Calculated properties

Calculations on Ta3Mn2Fe [P4/mmm] with MACE-MPA-0 (machine-learned potential) (remark: without LO-TO splitting) yield a top zone-centre optical mode of 251 1/cm.
With PBEsol, we obtain for L12 HfPt3 [Pm-3m] (remark: without LO-TO splitting) a top zone-centre optical mode of 170 1/cm.
With PET-OMat-S (machine-learned potential), we obtain for Au2HgSiS2Se2 [C2] (in the unit cell of Ag2HgSiS2Se2) (remark: without LO-TO splitting) a top zone-centre optical mode of 450 1/cm.
With rev-vdW-DF2, we obtain for Ca2PtIn [P4/mmm] (remark: without LO-TO splitting) a top zone-centre optical mode of 226 1/cm.
With r2SCAN, we obtain for AuPAs [P3m1] (remark: without LO-TO splitting) a top zone-centre optical mode of 288 1/cm.
With r2SCAN+D3(BJ), we obtain for 3R-niobium disulphide [R3m] (+1% equibiaxial strain in (0001), other strain components zero) (remark: without LO-TO splitting) a top zone-centre optical mode of 389 1/cm. Measurements on unstrained NbS2 (3-layer polytype, R3m) find a highest zone-centre phonon of 450 cm⁻¹ (Raman spectroscopy).
Calculations on the manganese cadmium nitride Mn3CdN [Pm-3m] (in the unit cell of Mn3ZnN) with HSE06 (remark: without LO-TO splitting) yield a top zone-centre optical mode of 597 1/cm.
With PBEsol, we obtain for BaCdOS [P63mc] (remark: without LO-TO splitting) a top zone-centre optical mode of 511 1/cm.
Calculations on Mg3N2 (magnesium nitride) [P63/mmc] (-2.25% biaxial strain parallel to (0001)) with HSE12 (remark: without LO-TO splitting) yield a top zone-centre optical mode of 715 1/cm.
With PET-OMAD-S (machine-learned potential), we obtain for the calcium magnesium antimonide CaMg2Sb2 [P-3m1] (remark: without LO-TO splitting) a top zone-centre optical mode of 240 1/cm.
With EAM (force field), we obtain for TiTa2W3 [P2/m] (remark: without LO-TO splitting) a top zone-centre optical mode of 275 1/cm.
With r2SCAN, we obtain for Mg5ZnS2Te4 [P3m1] (remark: without LO-TO splitting) a top zone-centre optical mode of 374 1/cm.